Computed values

| compound | symmetry | system | experiment | method | remark | computed bandgap energy [eV] |
|---|---|---|---|---|---|---|
| Al2InGaAsSb3 | No. 38 | - | - | HISS+SOC | - | 0.15 |
| CuAl2-type Ta2Ni | - | on the lattice of Ta2Si | unstrained Ta2Ni (C16, I4/mcm): band gap 0 eV (a metal, no gap) | rMS-RPBEl | - | 0.00 |
| wolframite indium niobate | - | - | - | WC | - | 3.11 |
| Ag3Cu2In | No. 187 | - | - | HSE03 | - | 0.00 |
| La2Pd2PBiO2 | No. 99 | at 2.5 GPa | - | r2SCAN+D3(BJ)-ATM | - | 0.00 |
| NaLi3H4 | Pm-3m | - | - | HSE06@PBE | - | 4.49 |
| CdZn2Se3 | No. 156 | at 4.5 GPa | - | DFT-PBEsol | - | 0.89 |
| Hg2Ag3 | No. 12 | - | - | HSE12s | - | 0.00 |
| Cu2SiO3 | No. 36 | -1.6% biaxial strain in the (100) plane | - | optB88-vdW | - | 1.25 |
| Bi2GeO5 | No. 36 | +1.5% biaxial strain in the (100) plane, other dimensions held | Bi2GeO5 (orthorhombic, Cmc21): optical gap 3.35 eV (powder, nanostructure, from absorption edge near 370 nm, nanosheet microflowers, UV-vis diffuse reflectance) | r2SCAN+D3(BJ)+SOC | - | 2.73 |
| Fr2Mn2BrCl5 | No. 38 | - | - | DFT-HSE06 | not the ground state | 4.25 |
| Bi2LuO4F | No. 12 | - | - | DFT-HSE06 | - | 3.41 |
| RhSn2 | No. 225 | -1% biaxial strain in the (001) plane | unstrained RhSn2 (C16, I4/mcm): band gap 0 eV (a metal, no gap) | HISS | - | 0.00 |
| La2PdCuGe2 | No. 187 | +2.4% uniaxial strain along [1-100], other dimensions held | - | HISS | - | 0.00 |
| ordered Mg0.5Zn0.5O | No. 187 | +1.6% uniaxial strain along [1-100] | Mg0.5Zn0.5O (alloy): band gap 4.5 eV (film) | DFT-PBEsol | doubtful: two programs disagree under PBEsol | 1.13 |
| scheelite zirconium germanate | - | - | - | DFT-HSE06 | - | 5.80 |
| BaPt4Mg | F-43m | - | - | MS-PBEl | - | 0.00 |
| KAgCdSeS | No. 2 | - | - | DD-r2SCANH | - | 3.41 |
| ScAlN2 | R-3m | at 5 GPa | - | DFT-HSE06 | - | 1.82 |
| corundum-type vanadium(III) oxide | No. 167 | +2.4% uniaxial strain along [0001] | unstrained V2O3 (C2/c): band gap 0.6 eV (at an unstated temperature) | DFT-HSE06 | doubtful | 1.04 |
| Hf2MoTl | No. 65 | - | - | LAK | - | 0.00 |
| chlorargyrite (silver chloride) | - | - | band gap 3.2 eV (rock-salt, 300 K, indirect) | DFT-PBEsol | - | 0.72 |
| La2AsO2 | I4/mmm | - | - | DFT-HSE06 | - | 0.00 |
| NaCuGaBO4 | No. 82 | on the lattice of CuAgGaBO4 | - | MS1 | - | 0.43 |